Sc4GeAsTe2 (P2/m, no. 10) by PET-OMat-S (machine-learned potential) → shear modulus (Hill average) 41.81 GPa, Young's modulus (Hill average) 104.6 GPa, Poisson's ratio (Hill average) 0.251, longitudinal speed of sound in a polycrystal 4.918 km/s, transverse speed of sound in a polycrystal 2.837 km/s, elastic Debye temperature 328.4 K
HfTiNi (Pnma, no. 62) by DFT-PBEsol → shear modulus (Hill average) 43.26 GPa, Young's modulus (Hill average) 118.3 GPa, Poisson's ratio (Hill average) 0.367, longitudinal speed of sound in a polycrystal 4.584 km/s, transverse speed of sound in a polycrystal 2.099 km/s, elastic Debye temperature 279.1 K
PbMgSn2Se4 (Cmmm, no. 65) by DFT (r2SCAN) → shear modulus (Hill average) 29.44 GPa, Young's modulus (Hill average) 75.07 GPa, Poisson's ratio (Hill average) 0.275, longitudinal speed of sound in a polycrystal 3.900 km/s, transverse speed of sound in a polycrystal 2.172 km/s, elastic Debye temperature 242.7 K
BaZn2Si (P63/mmc) by PET-MAD-S 1.6 (machine-learned potential) → shear modulus (Hill average) 26.31 GPa, Young's modulus (Hill average) 67.02 GPa, elastic constant C11 84.31 GPa, elastic constant C12 40.05 GPa, elastic constant C13 32.49 GPa, elastic constant C33 69.25 GPa
Sr6CTeCl6 (P4/mmm, no. 123) by SevenNet-0 (machine-learned potential) → shear modulus (Hill average) 17.96 GPa, Young's modulus (Hill average) 46.46 GPa, elastic constant C11 83.48 GPa, elastic constant C12 12.82 GPa, elastic constant C13 13.96 GPa, elastic constant C33 88.99 GPa
Ga2In4AsSb5 (Pmm2, no. 25) by MACE-MPA-0 (machine-learned potential) → shear modulus (Hill average) 20.02 GPa, Young's modulus (Hill average) 52.13 GPa, Poisson's ratio (Hill average) 0.302, Vickers hardness (empirical estimate) 3.023 GPa, longitudinal speed of sound in a polycrystal 3.610 km/s, transverse speed of sound in a polycrystal 1.924 km/s
BaMg2Hg3O6 (C2/m, no. 12) by MACE-MPA-0 (machine-learned potential) → shear modulus (Hill average) 25.10 GPa, Young's modulus (Hill average) 67.07 GPa, Poisson's ratio (Hill average) 0.336, longitudinal speed of sound in a polycrystal 3.744 km/s, transverse speed of sound in a polycrystal 1.861 km/s, elastic Debye temperature 242.4 K
KGaPbS4 (I-4, no. 82) by PBEsol+D3(BJ) → shear modulus (Hill average) 9.09 GPa, Young's modulus (Hill average) 23.60 GPa, elastic constant C11 41.04 GPa, elastic constant C12 11.92 GPa, elastic constant C13 12.80 GPa
BeZn5Se2Te4 (P3m1, no. 156) by PET-MAD-S 1.6 (machine-learned potential) → shear modulus (Hill average) 27.60 GPa, Young's modulus (Hill average) 70.35 GPa, elastic constant C11 89.58 GPa, elastic constant C12 36.00 GPa, elastic constant C13 26.94 GPa, elastic constant C33 109.4 GPa
CdLaAu2Zn2 (C2/m, no. 12), lattice parameters set to MgLaAu2Zn2 values by SevenNet-l3i5 (machine-learned potential) → shear modulus (Hill average) 11.14 GPa, Young's modulus (Hill average) 31.88 GPa, Poisson's ratio (Hill average) 0.431, longitudinal speed of sound in a polycrystal 3.005 km/s, transverse speed of sound in a polycrystal 1.046 km/s, elastic Debye temperature 128.1 K
C5H4Br2OS2 (C2/c, no. 15) by r2SCAN+D3(BJ) → shear modulus (Hill average) 7.55 GPa, Young's modulus (Hill average) 18.80 GPa, Poisson's ratio (Hill average) 0.244
SrNbSe3 (Pm-3m) by MACE-MPA-0 (machine-learned potential) → shear modulus (Hill average) 20.90 GPa, Young's modulus (Hill average) 57.01 GPa, elastic constant C11 111.5 GPa, elastic constant C12 48.89 GPa, elastic constant C44 15.85 GPa, Poisson's ratio (Hill average) 0.364
WPd (P4/nmm, no. 129) by PET-MAD-S 1.6 (machine-learned potential) → shear modulus (Hill average) 65.81 GPa, Young's modulus (Hill average) 179.7 GPa, elastic constant C11 291.0 GPa, elastic constant C12 248.9 GPa, elastic constant C13 162.6 GPa, elastic constant C33 287.1 GPa
ZrNiSi2 (Cmcm, no. 63) by MACE-MPA-0 (machine-learned potential) → shear modulus (Hill average) 53.05 GPa, Young's modulus (Hill average) 142.5 GPa, Poisson's ratio (Hill average) 0.343, longitudinal speed of sound in a polycrystal 6.187 km/s, transverse speed of sound in a polycrystal 3.024 km/s, elastic Debye temperature 412.4 K
B4PAsSb2 (Amm2, no. 38), at p = 1 GPa by DFT-PBEsol → shear modulus (Hill average) 107.0 GPa, Young's modulus (Hill average) 251.8 GPa, Poisson's ratio (Hill average) 0.177, longitudinal speed of sound in a polycrystal 7.079 km/s, transverse speed of sound in a polycrystal 4.435 km/s
CoCu6Al7 (P2/m) by MACE-MPA-0 (machine-learned potential) → shear modulus (Hill average) 28.18 GPa, Young's modulus (Hill average) 78.22 GPa, Poisson's ratio (Hill average) 0.388, longitudinal speed of sound in a polycrystal 5.161 km/s, transverse speed of sound in a polycrystal 2.210 km/s, elastic Debye temperature 316.8 K
Pt (Fm-3m, no. 225) by MACE-MPA-0 (machine-learned potential) → shear modulus (Hill average) 49.09 GPa, Young's modulus (Hill average) 138.2 GPa, elastic constant C11 292.8 GPa, elastic constant C12 228.8 GPa, elastic constant C44 65.46 GPa, Poisson's ratio (Hill average) 0.408; vs experiment: shear modulus 64 GPa (fcc), Young's modulus 170 GPa (fcc, 293 K), C11 347 GPa (cubic, single crystal, 298 K), C12 254 GPa (extrapolated to 0 K), C44 76.5 GPa (fcc), Poisson's ratio 0.38 (polycrystal, 295 K)
NaIn3P2Te2 (P-4m2) by N12 (remark: doubtful: the cell is unstable against strain in DFT) → shear modulus (Hill average) 13.78 GPa, Young's modulus (Hill average) 37.04 GPa, elastic constant C11 76.97 GPa, elastic constant C12 13.47 GPa, elastic constant C13 28.64 GPa, elastic constant C33 59.84 GPa
FeCo7 (Pmmm, no. 47) by MEAM (force field) → shear modulus (Hill average) 82.49 GPa, Young's modulus (Hill average) 217.3 GPa, energy relative to the Fm-3m structure 1.77 meV/atom, Poisson's ratio (Hill average) 0.317, longitudinal speed of sound in a polycrystal 5.951 km/s, transverse speed of sound in a polycrystal 3.080 km/s
AgCuAlInS4 (I-4, no. 82) by MACE-MPA-0 (machine-learned potential) → shear modulus (Hill average) 20.58 GPa, Young's modulus (Hill average) 55.70 GPa, elastic constant C11 79.22 GPa, elastic constant C12 58.27 GPa, elastic constant C13 53.84 GPa, elastic constant C33 79.36 GPa
VAu2 (P6/mmm, no. 191) by MACE-MPA-0 (machine-learned potential) (remark: not the ground state) → shear modulus (Hill average) 18.76 GPa, Young's modulus (Hill average) 53.59 GPa, elastic constant C11 180.3 GPa, elastic constant C12 169.8 GPa, elastic constant C13 39.35 GPa, elastic constant C33 263.9 GPa
NaGeP (R3m, no. 160) by PET-OMat-S (machine-learned potential) → shear modulus (Hill average) 24.65 GPa, Young's modulus (Hill average) 60.75 GPa, elastic constant C11 96.21 GPa, elastic constant C12 17.60 GPa, elastic constant C13 15.78 GPa, elastic constant C33 58.85 GPa
YSc2As3 (I4/mmm, no. 139), lattice parameters set to YSc2Sb3 values by PET-OMAD-S (machine-learned potential) → shear modulus (Hill average) 32.16 GPa, Young's modulus (Hill average) 74.37 GPa, elastic constant C11 82.22 GPa, elastic constant C12 9.86 GPa, elastic constant C13 17.86 GPa, elastic constant C33 69.01 GPa
FeIr3Ga4 (Im-3m, no. 229) by PET-OMat-S (machine-learned potential) → shear modulus (Hill average) 82.74 GPa, Young's modulus (Hill average) 219.1 GPa, elastic constant C11 314.3 GPa, elastic constant C12 153.5 GPa, elastic constant C44 84.35 GPa, Poisson's ratio (Hill average) 0.324
SrMnIrAs2 (F222) by MACE-MPA-0 (machine-learned potential) → shear modulus (Hill average) 26.48 GPa, Young's modulus (Hill average) 70.68 GPa, highest zone-centre vibration of the computed cell 222.0 cm⁻¹, Poisson's ratio (Hill average) 0.335, longitudinal speed of sound in a polycrystal 3.674 km/s, transverse speed of sound in a polycrystal 1.832 km/s
Ni3Ge4 (C2/m) by MACE-MPA-0 (machine-learned potential) → shear modulus (Hill average) 53.56 GPa, Young's modulus (Hill average) 140.1 GPa, Poisson's ratio (Hill average) 0.308, longitudinal speed of sound in a polycrystal 5.038 km/s, transverse speed of sound in a polycrystal 2.653 km/s, elastic Debye temperature 361.8 K
fluorite ZrO2 by DFT-PBEsol → shear modulus (Hill average) 110.3 GPa, Young's modulus (Hill average) 289.1 GPa, elastic constant C11 548.8 GPa, elastic constant C12 107.2 GPa, elastic constant C44 66.56 GPa; vs experiment: Young's modulus 200 GPa (cubic, ceramic, 293 K), C11 410 GPa (cubic, single crystal, Y2O3-stabilised, 4-20 wt% Y2O3), C12 110 GPa (cubic, single crystal), C44 60 GPa (cubic, single crystal, Y2O3-stabilised, 4-20 wt% Y2O3); ZrO2 (monoclinic, P21/c): shear modulus 97 GPa (polycrystal, extrapolated to zero porosity)
AgCd2AlSe4 (Cm, no. 8) by PET-OMat-S (machine-learned potential) → shear modulus (Hill average) 15.15 GPa, Young's modulus (Hill average) 40.76 GPa, Poisson's ratio (Hill average) 0.345, longitudinal speed of sound in a polycrystal 3.559 km/s, transverse speed of sound in a polycrystal 1.729 km/s, elastic Debye temperature 191.2 K
ordered Hg0.6Zn0.4Se0.4Te0.6 (Imm2, no. 44) by Stillinger-Weber (force field) → shear modulus (Hill average) 16.18 GPa, Young's modulus (Hill average) 43.71 GPa, Poisson's ratio (Hill average) 0.351, longitudinal speed of sound in a polycrystal 3.103 km/s, transverse speed of sound in a polycrystal 1.488 km/s, elastic Debye temperature 162.3 K
Cd2Zn4S5Se (P3m1) by PET-OMat-S (machine-learned potential) → shear modulus (Hill average) 24.79 GPa, Young's modulus (Hill average) 65.28 GPa, elastic constant C11 90.57 GPa, elastic constant C12 43.24 GPa, elastic constant C13 37.57 GPa, elastic constant C33 117.3 GPa
V4MoIr5 (P4/mmm) by MACE-MPA-0 (machine-learned potential) → shear modulus (Hill average) 127.3 GPa, Young's modulus (Hill average) 329.9 GPa, elastic constant C11 493.6 GPa, elastic constant C12 122.8 GPa, elastic constant C13 190.5 GPa, elastic constant C33 428.9 GPa
Fe4CoAl2 (R-3m, no. 166) by MACE-MPA-0 (machine-learned potential) → shear modulus (Hill average) 85.13 GPa, Young's modulus (Hill average) 215.0 GPa, elastic constant C11 293.9 GPa, elastic constant C12 105.3 GPa, elastic constant C13 66.03 GPa, elastic constant C33 299.1 GPa